We ran HSE12s on tetragonal Co₃AgAl₄ intermetallic (P4/mmm, #123) (at a pressure of 6 GPa) and found that its volume is 12.0 Å³/atom.
When trigonal Ga5 In1 P2 Sb4 (P3m1, #156) (at a pressure of 1 GPa) is calculated with SG4, the calculated Eg is 0.00 eV.
When CdHgZn2S4 (P1) is calculated with HSE06, the relative energy E_rel (reference: I-4 ordering) is 11.77 meV/atom.
We ran PBEsol+DMFT on trigonal CoFe intermetallic (P-3m1, #164) (remark: not the ground state) and found that its maximum PM-phase persistent d-shell moment is 1.567 μ_B, its highest instantaneous on-site magnetic moment of the d electrons is 2.313 μ_B and its effective mass enhancement is 2.688.
We ran PET-OMat-S (machine-learned potential) on rhombohedral FePt intermetallic (R-3m, #166) and found that its E_form is -0.14 eV/atom. Experimentally, FePt (P4/mmm) has a formation enthalpy of -45.9 kJ/mol (give or take 0.02).
When C5H4N2S2 (P21/m) is calculated with PBEsol+D3(BJ) (remark: doubtful), the mh* (harmonic average over directions) is 3.440 m₀.
When MgLi2GeS4 (I-42m) (on the lattice of MgLi2SnS4) is calculated with HSE06 (remark: doubtful), the mh* (harmonic average over directions) is 1.553 m₀.
We ran HSE06+BSE on trigonal Al3 Ca3 Nb1 O14 Sn2 (P321, #150) and found that its ground-state direct-exciton binding energy is 1.112 eV, its lowest bright exciton energy is 3.757 eV and its n(589 nm) with excitonic effects is 1.946.
We ran LDA on trigonal S5 Sn3 Te3 Zr1 (P3m1, #156) and found that its average DOS within approximately ±0.4 eV of the Fermi level is 0.283 states/eV per atom.
We ran PET-OMat-S (machine-learned potential) on cubic calcium cadmium nitride (Ca₆Cd₂N) (Fm-3m, #225) and found that its longitudinal acoustic velocity (polycrystalline average) is 3.879 km s⁻¹, its aggregate shear-wave velocity VS is 2.063 km s⁻¹ and its θD from elastic constants is 223.3 K.
When cubic cesium tantalum chloride (CsTaCl₆) (F-43m, #216) is calculated with MS-B86bl, the E_form is -1.54 eV/atom. In experiments on CsTaCl6 (phase not stated), the formation enthalpy is -1410 kJ/mol (single crystal, 298 K).
When orthorhombic As1 In6 S4 (Cmcm, #63) is calculated with SevenNet-l3i5 (machine-learned potential), the frequency of the lowest Γ-point optical mode (negative values denote imaginary frequencies) is 21.48 cm-1.
When rhombohedral silver tin tungsten oxide (Ag₂SnWO₆) (R3, #146) is calculated with r2SCAN, the volume is 13.7 Å³/atom.
We ran MS-B86bl on RhCo2Ni8 (C2/m) and found that its average DOS within approximately ±0.4 eV of the Fermi level is 1.008 states/eV per atom, its spin polarization P close to the Fermi level is -60.94 % and its maximum local spin moment is 1.859 μ_B.
We ran PET-MAD-S 1.6 (machine-learned potential) on rhombohedral La1 Mg1 P1 S1 (R-3m, #166) and found that its elastic stiffness constant C44 is 36.84 GPa, its νH is 0.299, its longitudinal acoustic velocity (polycrystalline average) is 4.908 km s⁻¹, its aggregate shear-wave velocity VS is 2.626 km s⁻¹ and its θD from elastic constants is 299.4 K.
When orthorhombic La2 S1 Sb1 (Imma, #74) (at the lattice parameters of La₂SbSe) is calculated with r2SCAN, the mean nearest-neighbour distance is 3.131 Å and the mean S-site bond distance (CN = 6) is 3.133 Å.
We ran PET-MAD-S 1.6 (machine-learned potential) on orthorhombic RuPtAl₂ intermetallic (Cmcm, #63) and found that its volume is 13.7 Å³/atom.
When monoclinic scandium titanium copper silicide (ScTiCu₂Si₂) (P2₁/m, #11) is calculated with r2SCAN, the ρ is 5.239 g/cm3, the mean nearest-neighbour distance is 2.465 Å, the length of lattice vector a is 6.370 Å, the cell length b is 3.847 Å, the unit-cell edge length c is 7.144 Å and the angle β between the conventional lattice vectors a and c is 91.20 degrees.
When hexagonal rubidium lithium tungsten oxide (RbLiWO₄) (P6₃, #173) is calculated with B1WC, the calculated Eg is 6.27 eV.
We ran HSEsol on tetragonal ordered Hg₀.₂₅Zn₀.₇₅Se (P-4m2, #115) and found that its calculated Eg is 1.45 eV.
When monoclinic Au2 Cs2 S5 Se1 (C2, #5) is calculated with LDA (remark: doubtful: it includes the strain energy of another functional's geometry), the E_form is -0.50 eV/atom.
When orthorhombic lanthanum bismuth iron oxide (LaBiFe₂O₆) (Pmn2₁, #31) is calculated with PBEsol, the average DOS within approximately ±0.4 eV of the Fermi level is 0.607 states/eV per atom, the spin polarization P close to the Fermi level is -62.91 % and the maximum local spin moment is 2.608 μ_B.
We ran N12 on Cd3Hg3S2Se4 (P3m1) and found that its volume is 27.8 Å³/atom.
When scheelite-type CaMoO₄ (+1% equibiaxial strain in (001)) is calculated with PBEsol, the static dielectric constant κ is 12.1. In the lab, unstrained CaMoO4 (I41/a) shows a static permittivity of 9.5 (ceramic, microwave frequency, sintered with Y2O3-Li2O aid).